Simulation summary

The (401) surface of Al7Ti3 (space group C2/m) was studied in r2SCAN, where its surface energy γ equals 1.4 J/m².
Ti12O25 (space group Cm) was studied in HSE06, where its V/N equals 12 Å³ per atom.
GaInO3 (space group Pnma) was studied in LDA, where its V/N equals 10 Å³ per atom. In experiments on GaInO3 (P63/mmc), the volume is 11.42 Å³/atom (diffraction).
Within r2SCAN, Ba2Ca(BO3)2 (space group C2/m) is found to have a heat of formation of -3.1 eV per atom.
W4O5(PO4)4 (space group P1) was studied in r²SCAN+U, where its calculated band-gap energy equals 1.1 eV.
chromium borate (space group Pnma) (ion: O, by: vacancy, directions: 1) was studied in a search for hops corrected in HSE06 (with a learned potential, which alone relaxed some or all structures) (remark: here with no correction for the supercell's size), where its V_O hopping barrier E_mig for the easiest percolating pathway at the HSE06 level equals 1.66 eV.
The (111) surface of YBi2Mn3O11 (space group Pn-3) was studied in r2SCAN, where its surface energy γ equals 0.8 J/m².
Within r2SCAN, Ru5Rh7 (space group R3m) is found to have a shear modulus of 161 GPa and a Young's modulus of 411 GPa.
Within r2SCAN, GaInZn5O8 (space group P21/m) is found to have a weighted surface energy γ̄ (Wulff shape) of 0.66 J/m², a Wulff area fraction of the main facet family of 59 %, a Wulff shape flatness of 2.7, a Wulff shape elongation of 1.01, a sphericity of the Wulff shape of 0.74 and a formation energy E_f of 5 nm NPs of -1.672 eV per atom.
Within r2SCAN, Cu3Y8LiP4O8 (space group P63mc) is found to have a heat of formation of -2.6 eV per atom.
Within r²SCAN+U, the (010) surface of β′-molybdenum trioxide (space group P21/c) is found to have a surface energy γ of 0.3 J/m².
Within r2SCAN, TaLi4N3 (space group Ibca) is found to have a volumetric mass density of 5.00 g/cm3 and a cohesive energy of 4.63 eV per atom.
Ti8In3O4Te8 (space group P4/mmm) was studied in r2SCAN, where its shear modulus equals 20 GPa and its Young's modulus equals 51 GPa.
Within r2SCAN, the (100) surface of indium antimonate (space group I41md) is found to have an ionization potential (IP) of 7.5 eV.
Lu2Pb2O7 (space group Fd-3m) was studied in DD-r²SCANH with spin-orbit coupling, where its calculated band-gap energy equals 2.7 eV.
Within r2SCAN, the (001) surface of Ba3OTe2 (space group Pnma) is found to have a r2SCAN molecular adsorption energy of H2 of -0.08 eV.
Within r²SCAN+rVV10, the (010) surface of GaPb5Cs6Br18 (space group P-1) is found to have a surface energy γ of 0.2 J/m².
MoTaRbSe4 (space group Pmm2) was studied in r²SCAN+rVV10, where its V/N equals 25 Å³ per atom.
The (22-43) surface of C40 niobium digermanide was studied in r²SCAN+rVV10, where its surface energy γ equals 1.9 J/m².
TaZrC2 (space group P63/mmc) was studied in r2SCAN, where its shear modulus equals 132 GPa and its Young's modulus equals 343 GPa.
The (211) surface of pyrochlore yttrium zirconate (against: GaAs) was studied in band alignment (HSE06, as a correction to r²SCAN) (remark: a learned potential puts a cut that couldn't be used 0.30 J/m² lower), where its HSE06 conduction band offset relative to GaAs equals 2.53 eV, its HSE06 valence band offset (hole barrier) from GaAs equals 0.53 eV and its HSE06 limiting barrier height from GaAs at the most stable surface equals 0.53 eV.
Ca4H8N2 (space group Cm) was studied in G₀W₀@r²SCAN, where its calculated difference between the direct and fundamental G0W0 band gaps without excitonic effects equals 0.93 eV.
Within r2SCAN, IrLiO3 (space group C2/m) is found to have a V/N of 11 Å³ per atom.
Within r²SCAN+rVV10, the (101) surface of Sn7HfMg8Ag8K8O32 (space group P1) is found to have a surface energy γ of 1.0 J/m².
ScSBr (space group R3m) was studied in HSE06+D3, where its calculated lowest direct bandgap equals 4.00 eV, its calculated band gap including spin-orbit coupling equals 3.35 eV, its volumetric mass density equals 3.62 g/cm3 and its E_hull (compound itself excluded from the hull) equals 64 meV per atom.
Within r²SCAN+U, Ni4AlCrTi9O25 (space group P21) is found to have a heat of formation of -2.8 eV per atom.
Within r2SCAN, Lu4Ge3 (space group I-43d) is found to have a B0 of 80 GPa.
Na2Sn(OH)6 (space group R-3) was studied in HSE06, where its calculated lowest direct bandgap equals 5.62 eV.
Within rev-vdW-DF2, SnSrF6 (space group R-3) is found to have a V/N of 13 Å³ per atom.
Within r2SCAN, Ga3Hf4Y2N3 (space group Cmcm) is found to have a B0 of 138 GPa.
The (01-11) surface of IrSc5Bi6Te6O36 (space group P321) was studied in r2SCAN (remark: may be polar), where its surface energy γ equals 1.0 J/m².
The (001) surface of NiSc2Ge6 (space group C2/m) (nonmagnetic calculation) was studied in r²SCAN+rVV10, where its E_vac − EF equals 4.9 eV.